Simulation summary

| compound | space group | system | method | remark | result | measured |
|---|---|---|---|---|---|---|
| CNNb2 | Pmmn, orthorhombic | neutral C antisite on the N site, 32-atom cell, μ_i = μ_i(pure element) | DFT (PBE) | doubtful: it includes the strain energy of another functional's geometry | formation energy 1.11 eV | - |
| Hf5N5O2 | C2/m, monoclinic | Zr substitutional on Hf (next to 4 N and 2 O), 1/15 substitution | DFT (PBE) | - | lattice constant a 10.45 Å; lattice constant b 3.079 Å; lattice constant c 9.153 Å; mean distance from the doped site to its 6 nearest neighbours 2.193 Å; change in volume per atom 0.168 % | - |
| SnGeBi4Te8 | C2/m | sheet, 1 layer | rev-vdW-DF2 | - | ionization potential 5.15 eV | - |
| ordered CuCl0.5Br0.5 | Pmc2_1, orthorhombic | (010) facet, film 19.9 angstroms in thickness | r2SCAN meta-GGA | - | ionization potential 5.17 eV | - |
| W2S3Se | P3m1 | neutral W vacancy (next to 6 S), under +1% of biaxial strain in the (0001) plane, 24-atom cell | HSE06 hybrid DFT | - | largest spin moment on one atom 0.000 μB | - |
| K6Cl5Br | P2/m | (110) surface, 3.9 Å film | PBE+D3 | - | electron affinity 1.77 eV | - |
| NbO4W | Cmmm, orthorhombic | (010) facet, film 3.5 angstroms in thickness | DFT (PBEsol) | - | surface energy 1.41 J/m² | - |
| Sr2Cl2BrI | R3m | (11-20) surface, 7.2 Å film | HSE06@PBE | - | calculated band gap 4.65 eV | - |
| ordered Ta0.25Nb0.75 | Fm-3m, cubic | (110) facet, film 9.4 angstroms in thickness | DFT (PBEsol) | - | work function 4.69 eV | - |
| Al2NbO8Ta | Pnc2, orthorhombic | neutral Al antisite on the Nb site, 48-atom cell, μ_i = μ_i(pure element) | r2SCAN meta-GGA | - | formation energy 4.75 eV | - |
| calcium cyanamide | R-3m, rhombohedral | Ga substitutional on C, 1/8 substitution | DFT-LDA | doubtful | net spin moment of the cell 0.437 μB; largest spin moment on one atom 0.160 μB | - |
| rock-salt MgS | Fm-3m | (110) surface, 14.6 Å film | DFT (PBEsol) | - | surface energy 1.03 J/m² | - |
| BiInNi2 | Pmn2_1, orthorhombic | - | DFT (PBE) | - | lattice constant a 4.073 Å; lattice constant b 6.552 Å; lattice constant c 5.354 Å; density 10.26 g/cm³; mean distance to the nearest neighbour 2.635 Å; shortest distance between two atoms 2.562 Å | - |
| silica | - | (001) film, ca. 9 Å thick, outermost oxygen exchanged for selenium | rev-vdW-DF2 | - | ionization potential 6.55 eV | - |
| Al2Pd5Pt7Zn2 | I-42m, tetragonal | - | r2SCAN meta-GGA | doubtful: it includes the strain energy of another functional's geometry | energy of mixing from Pt6ZnAl and Pd6ZnAl in the P4/mmm structure -5.240 meV/atom | - |
| CNbV | P2_1/m, monoclinic | - | SevenNet-0 (machine-learned potential) | - | lowest optical phonon at the zone centre (negative if imaginary) 154.5 cm⁻¹ | - |
| ordered SnS0.5Se0.5 | R-3m, rhombohedral | - | DFT (PBEsol) | - | volume 24.9 Å³ per atom | - |
| rhombohedral bismuth triiodide | - | sheet, 1 monolayer | PBE+D3(BJ) | - | ionization potential 6.45 eV | BiI3 (R-3): ionisation energy = 6 eV (film, ultraviolet photoelectron spectroscopy) |
| BrClN2Ti2 | Pmm2, orthorhombic | sheet, 1 monolayer | DFT-LDA | doubtful | electron affinity 5.66 eV | - |
| FeAl2O4 | I41/amd | Au substituting for Fe, 1 in 4 | DFT (PBEsol) | doubtful | density of states within about 0.4 eV of the Fermi level 0.301 states/eV per atom; spin polarisation near the Fermi level -30.68 % | - |
| HfSe2Te2Zr | P2/m, monoclinic | - | PBE+D3(BJ) | - | formation energy -1.09 eV per atom | - |
| ordered Sn0.25Si0.75 | P3m1, trigonal | neutral Si-site vacancy (next to 4 Si), simulation box of 36 atoms | HSE06 hybrid DFT | - | calculated gap between filled and empty levels 0.000 eV; largest spin moment on one atom 0.000 μB | - |
| Al6AsP5 | P31m, trigonal | - | SevenNet-l3i5 (machine-learned potential) | - | shear modulus (Hill average) 39.23 GPa; Young's modulus (Hill average) 101.6 GPa; highest zone-centre vibration of the computed cell 410.6 cm⁻¹; energy of mixing from AlP and AlAs in the P63mc structure -0.814 meV/atom | - |
| Cd3SSe2 | Cm, monoclinic | neutral Cd-site vacancy (site 6 of 6), simulation box of 36 atoms | r2SCAN meta-GGA | doubtful: the moment doesn't fit the electron count, so bands are partly filled on this k-mesh | net spin moment of the cell 1.244 μB; largest spin moment on one atom 0.264 μB | - |